Calculated properties

[r²SCAN] PrMo6S8 (R-3): mean atomic volume = 18.7 A^3/atom
[r2SCAN+rVV10] Mn2FeSn3 (Cmmm): mean atomic volume = 19.0 A^3/atom
[HSE06] Ba(SeCN)2 (C2/c): mean atomic volume = 24.2 A^3/atom
[r2SCAN+rVV10] TlAs (P-1): mean atomic volume = 27.3 A^3/atom
[r²SCAN] Ce3Pd6Sb5 (Pmmn): mean atomic volume = 22.0 A^3/atom; vs observed: volume = 21.58 Å³/atom (diffraction)
[r²SCAN] Y2(SeO4)3 (Pbcn): mean atomic volume = 18.0 A^3/atom
[HSEsol] Sr8Hg8OS15 (P1): mean atomic volume = 26.6 A^3/atom
[r2SCAN+rVV10] In4Se3S2 (P21/m): mean atomic volume = 26.5 A^3/atom
[r2SCAN+rVV10] K2MgSnS4 (I-4): mean atomic volume = 27.3 A^3/atom
[r²SCAN] ErPt (Pnma): mean atomic volume = 21.2 A^3/atom
[r2SCAN+U] LiVSiO4 (Pnma): mean atomic volume = 9.9 A^3/atom
[r²SCAN] Ti4MoIr3 (I4/mmm): mean atomic volume = 14.9 A^3/atom